Computed values

As2GaIn4Sb3(100) surface (I-4m2, no. 119), d_slab = 8.9 Å by DFT (PBEsol) => electron affinity 4.11 eV
Ru3V2Zr (P4/mmm, no. 123) by SevenNet-0 (machine-learned potential) => elastic constant C44 34.94 GPa, Poisson's ratio (Hill average) 0.415, longitudinal speed of sound in a polycrystal 5.307 km/s, transverse speed of sound in a polycrystal 2.020 km/s, elastic Debye temperature 276.4 K
PtZn7 (Fm-3m, no. 225), substitutional Ni on the Pt site (NiPt), substituted fraction x = 1/4 by DFT (PBEsol) => density of states within about 0.4 eV of the Fermi level 0.251 states/eV per atom
TaPd6Cu5 (Cmmm), (010) surface, 5.9 Å film by hybrid DFT (HSE06) => density of states within about 0.2 eV of the Fermi level 0.229 states/eV per atom
α-elemental boron by DFT (LDA) => volume 7.0 Å³ per atom [observed: volume = 7.32 Å³/atom (diffraction)]
Ta2N (P-31m), Sb substituting for Ta, 1 in 18 by mBEEF => density of states within about 0.4 eV of the Fermi level 0.388 states/eV per atom
Mo3N4Ti5 (Pmm2, no. 25), substitutional Bi on the Mo site (BiMo) (site 1 of 3), substituted fraction x = 1/6 by DFT (r2SCAN) => density of states within about 0.4 eV of the Fermi level 0.607 states/eV per atom
SrAsH (R3m), neutral H vacancy, 48-atom cell, from the pure elements by DFT (PBEsol) => formation energy 0.62 eV
Y6In2C (Fm-3m) by r2SCAN+D3(BJ)-ATM+SOC (remark: doubtful: it includes the strain energy of another functional's geometry) => formation energy -0.58 eV per atom
La3YO6 (R-3), P substituting for O (site 1 of 2), 1 in 24 by r2SCAN+D3(BJ) => net spin moment of the cell 1 μB, largest spin moment on one atom 0.523 μB
Ge6Y5 (Cmmm, no. 65), substitutional Sb on the Ge site (SbGe) (9-fold site), substituted fraction x = 1/18 by DFT (PBEsol) => substitution energy 0.21 eV
CdMgTe6Zn4 (P3m1, no. 156), neutral Te vacancy defect (VTe) (site 1 of 6), 48-atom supercell by hybrid DFT (HSE06) => calculated widest gap near the Fermi level 1.495 eV, calculated gap between filled and empty levels 1.495 eV